Simulation summary

The (001) surface of Zr2Ag (space group I4/mmm) was studied in r2SCAN+rVV10, where its electron work function equals 4.16 eV. Within HSE06, luzonite-type In3GaAs4 (space group P-43m) is found to have a calculated minimum direct band gap of 0.50 eV and a calculated E_g (with SOC) of 0.38 eV. Experimentally, In0.75Ga0.25As (alloy, F-43m) has a band gap of 0.57 eV (12 K, band-to-band photoluminescence peak). Experimentally, In3GaAs4 (alloy, F-43m) has a band gap of 0.57 eV (13 K, photoluminescence). Within r2SCAN, TaNb6Sb (space group Pm-3) is found to have a V/N of 18.4 Å³ per atom. Within r2SCAN+rVV10, the neutral cadmium vacancy in LiCd2GaS4 (space group I-42m) is found to have a change in net spin moment caused by a single vacancy of 0.00 μB. Within r2SCAN+rVV10, scheelite HfGeO4 is found to have a ρ_calc of 8.50 g cm⁻³, an E_compound − E_competing phases of -21 meV atom⁻¹ and a cohesive energy E_c of 6.59 eV/atom. Within r2SCAN, Ba2CuO2Br (space group R-3m) is found to have a formation energy per atom of -2.27 eV/atom. Within r2SCAN+rVV10, L12 NbZn3 (space group Pm-3m) is found to have a ρ_calc of 8.17 g cm⁻³, a cohesive energy E_c of 3.16 eV/atom and a N(E_F) of 0.318 per eV per atom. Cu19Sn16 (space group P1) was studied in RPBE (remark: +1.09 eV and +1.72 eV on other faces), where its DFT-RPBE adsorption energy of atomic oxygen minus that of CO equals 1.19 eV. Within r2SCAN+rVV10, Ca2Ga3Ge (space group Pmm2) is found to have a V/N of 22.3 Å³ per atom. Within r2SCAN, a (100)-oriented ZrTi7N8 surface (space group Fm-3m) (remark: on the TiN side of (100), O next to Ti, H to N and Ti) is found to have a r2SCAN E_act for H2O_ads dissociation of 0.25 eV and an E_TS(H2O dissociation, r²SCAN) of -0.38 eV. Within r2SCAN+rVV10, Ge3Si (space group P-4m2) is found to have a shear modulus μ of 60 GPa and an elastic modulus of 143 GPa. PbSb2O6-type CaSb2O6 (space group P-31m) was studied in r2SCAN+rVV10, where its ρ_calc equals 5.30 g cm⁻³, its E_compound − E_competing phases equals -66 meV atom⁻¹ and its cohesive energy E_c equals 4.90 eV/atom.